Nb1 O4 V1 (space group Cmmm) (-1% biaxial strain in the (100) plane) was studied in AM05, where its net moment equals 0.30 μB/atom.
K2ReBr6 (space group Fm-3m) (on the lattice of K2ReCl6) was studied in HSE06@PBE, where its net moment equals 0.33 μB/atom.
CaCo4O8 (space group R-3m) was studied in DFT-PBEsol, where its net moment equals 0.15 μB/atom.
Within DFT (r2SCAN), Co1 Fe1 (space group P-6m2) (-1.5% biaxial strain in the (0001) plane, other dimensions held) is found to have a net moment of 2.30 μB/atom. When unstrained Co1 Fe1 (Pm-3m) is measured, the saturation moment per atom is 2.5 μB (0 K).
FeCo2WO6 (space group P1) was studied in DFT (r2SCAN), where its net moment equals 1.00 μB/atom.
B1 Fe1 Ni1 (space group Fmmm) (-1% biaxial strain in the (010) plane) was studied in DFT-PBE, where its net moment equals 0.62 μB/atom.
Within DFT (LDA), chromium diantimonide (space group Fdd2) (-3% biaxial strain in the (010) plane) is found to have a net moment of 0.00 μB/atom. Experiment gives unstrained CrSb2 (I4/mcm) a saturation moment per atom of 0.4 μB (saturation moment).
A 2D slab of S5 Se1 V1 W2 (on the lattice of NbW2S5Se) was studied in DFT-PBE, where its net moment equals 0.04 μB/atom.
L12 Pd3Fe was studied in DFT-PBEsol, where its net moment equals 1.09 μB/atom. Measurements on it find a saturation moment per atom of 1.09 μB (Cu3Au type, 0 K, ordered state).
Mn6SnBi (space group P-6m2) was studied in DFT-PBE, where its net moment equals 1.30 μB/atom.
Br1 Mn1 P1 (space group Pca2_1) (spins ferromagnetic) was studied in DFT-PBEsol, where its net moment equals 0.34 μB/atom.
Ca2 Fe1 Mo1 Sb4 (space group P-4m2) (at 6 GPa) was studied in DFT-PBE, where its net moment equals 0.31 μB/atom.
spinel MgTi2O4 (+1% biaxial strain in the (001) plane) was studied in DFT (r2SCAN), where its net moment equals 0.28 μB/atom.
Within DFT (LDA), VMn3O8 (space group Pmmm) (+1.5% biaxial strain in the (010) plane) is found to have a net moment of 0.29 μB/atom.
Fe3CoPd3 (space group Cm) was studied in DFT (LDA), where its net moment equals 1.58 μB/atom.
Within DFT-PBEsol, triiron tetraselenide (space group C2/m) (-1.6% biaxial strain in the (010) plane) is found to have a net moment of 0.36 μB/atom. When unstrained Fe3Se4 (ordered NiAs type, C2/m) is measured, the saturation moment per atom is 0.0986 μB.
Within DFT-PBEsol, Mg2CeLa (space group Fm-3m) (+0.5% biaxial strain in the (001) plane) is found to have a net moment of 0.22 μB/atom.
Cr2 O10 Sr4 Ti1 (space group Imm2) was studied in PBE+U, where its net moment equals 0.23 μB/atom.
B1 La1 Ni2 (space group P6_222) was studied in DFT-PBE, where its net moment equals 0.00 μB/atom.
Co7 Mo3 W3 (space group R3m) (+3% uniaxial strain along [0001], other dimensions held) was studied in DFT-PBEsol, where its net moment equals 0.14 μB/atom.
B1 Cr3 Re2 (space group P4_132) was studied in DFT-PBE, where its net moment equals 0.00 μB/atom.
Co2PdPtNi2 (space group P3m1) was studied in PBE+rVV10L, where its net moment equals 0.91 μB/atom.
Cs1 Gd2 Li3 Te5 (space group Cmcm) was studied in PBE+U, where its net moment equals 0.00 μB/atom.
Bi2 Fe1 O6 Ru1 (space group R3) was studied in DFT-PBE, where its net moment equals 0.40 μB/atom.